rVV10 run on triclinic C20H8I2Mn2O8S2 (P-1) finished: shear modulus (Hill average) = 5.77 GPa, Young's modulus (Hill average) = 15.16 GPa, Poisson's ratio (Hill average) = 0.314
PET-OMat-S (machine-learned potential) run on rhombohedral Pb7S5Se2 (R-3m) finished: bulk modulus = 48 GPa
r2SCAN+D3(BJ) run on triclinic C12H4F4Cl2O2 (P-1), pressure: 2 GPa finished: volume = 11 Å³/atom
GGA-PBEsol run on orthorhombic CoMoGe (Pnma) finished: formation energy = -0.2 eV/atom
r2SCAN+rVV10 run on tetragonal Al6NiIrRu4 (P4mm) finished: formation energy = -0.8 eV/atom
GGA-PBEsol run on orthorhombic Ni7Co5 (Cmmm) finished: net magnetic moment = 1.1 μB/atom
rev-vdW-DF2 run on orthorhombic GaAlS2Se (Cmc2_1) finished: volume = 21 Å³/atom
MVS run on hexagonal Hf5Ge3 (P6_3/mcm), pressure: 4 GPa finished: density of states within about 0.4 eV of the Fermi level = 0.423 states/eV per atom
TASK run on rhombohedral TaLaSr2O6 (R-3) finished: median energy of the optical transitions = 10.29 eV
r²SCAN run on orthorhombic NbCr2TiO8 (C222), pressure: 1.5 GPa finished: longest distance from O to its first shell of neighbours = 2.003 Å, change in volume = -0.777 %
r²SCAN run on 3R-CuLaO2, -0.8% biaxial strain parallel to (10-10) finished: volume = 18 Å³/atom; vs lab value: unstrained CuLaO2 (R-3m): volume 18.10 Å³/atom (diffraction)
rVV10 run on triclinic C4H6Cl10Si4 (P-1) finished: calculated smallest direct gap = 4.873 eV